First-principles data

Compound, Symmetry, System, Theory, Result, measured
Ga2AlAs3, P3m1, -, RPBE, C33 125.5 GPa; C44 35.16 GPa, -
In2GaAlO6 (indium gallium aluminum oxide), "P-6m2, No. 187", -, PBEsol, C33 298.1 GPa; C44 101.9 GPa; VRH Poisson's ratio 0.311; longitudinal wave velocity of the polycrystalline aggregate 6.965 km s⁻¹; transverse acoustic velocity vT in polycrystalline form 3.647 km s⁻¹; Debye characteristic temperature from elastic data 541.9 K, -
CsGeI2Br, P4/mmm, -, PBEsol, C33 52.71 GPa; C44 10.21 GPa; VRH Poisson's ratio 0.260; longitudinal wave velocity of the polycrystalline aggregate 2.941 km s⁻¹; transverse acoustic velocity vT in polycrystalline form 1.675 km s⁻¹; Debye characteristic temperature from elastic data 164.9 K, -
alpha-zinc(II) chloride, -, -, PBE, C33 17.31 GPa; C44 8.03 GPa; longitudinal wave velocity of the polycrystalline aggregate 2.305 km s⁻¹; transverse acoustic velocity vT in polycrystalline form 1.384 km s⁻¹; Debye characteristic temperature from elastic data 148.9 K, -
GaAl2P3 (gallium aluminum phosphide), "I-4m2, No. 119", -, PBEsol, C33 129.4 GPa; C44 61.49 GPa, -
NaYF4, R-3m, -, PBEsol, C33 68.07 GPa; C44 27.37 GPa; VRH Poisson's ratio 0.251; longitudinal wave velocity of the polycrystalline aggregate 5.105 km s⁻¹; transverse acoustic velocity vT in polycrystalline form 2.942 km s⁻¹; Debye characteristic temperature from elastic data 406.1 K, -
bismuth scandium oxide, "R3c, No. 161", at 5 GPa, PBEsol, C33 162.0 GPa; C44 57.51 GPa; VRH Poisson's ratio 0.329; longitudinal wave velocity of the polycrystalline aggregate 5.240 km s⁻¹; transverse acoustic velocity vT in polycrystalline form 2.646 km s⁻¹; Debye characteristic temperature from elastic data 376.4 K, -
tungsten(IV) sulfide, "P6_3/mmc, No. 194", -, PBE+D3(BJ), C33 67.63 GPa; C44 21.87 GPa; VRH Poisson's ratio 0.200, -
WMoTe4 (tungsten molybdenum telluride), "P-6m2, No. 187", -, rev-vdW-DF2, C33 46.80 GPa; C44 20.85 GPa; VRH Poisson's ratio 0.185, -
AlInN2, P4/mmm, on the lattice of ScInN2, PBEsol, C33 173.1 GPa; C44 150.3 GPa; VRH Poisson's ratio 0.206; longitudinal wave velocity of the polycrystalline aggregate 6.544 km s⁻¹; transverse acoustic velocity vT in polycrystalline form 3.982 km s⁻¹; Debye characteristic temperature from elastic data 571.1 K, -
alpha-germanium(II) telluride, "R3m, No. 160", -, PBEsol, C33 47.92 GPa; C44 35.75 GPa; VRH Poisson's ratio 0.206; longitudinal wave velocity of the polycrystalline aggregate 3.629 km s⁻¹; transverse acoustic velocity vT in polycrystalline form 2.208 km s⁻¹; Debye characteristic temperature from elastic data 241.0 K, "Poisson's ratio = 0.27 (resonant ultrasound spectroscopy at room temperature), longitudinal speed of sound = 3.3 km/s (polycrystal, resonant ultrasound spectroscopy), transverse speed of sound = 1.8 km/s (polycrystal, resonant ultrasound spectroscopy), Debye temperature = 215.3 K (rhombohedral, ceramic, 300 K, from elastic constants, derived from ultrasonic sound velocities)"
InAlSb2 (indium aluminum antimonide), "R3m, No. 160", lattice fixed to that of GaAlSb2, PBE, C33 107.9 GPa; C44 20.60 GPa; VRH Poisson's ratio 0.338; longitudinal wave velocity of the polycrystalline aggregate 4.269 km s⁻¹; transverse acoustic velocity vT in polycrystalline form 2.114 km s⁻¹; Debye characteristic temperature from elastic data 227.0 K, -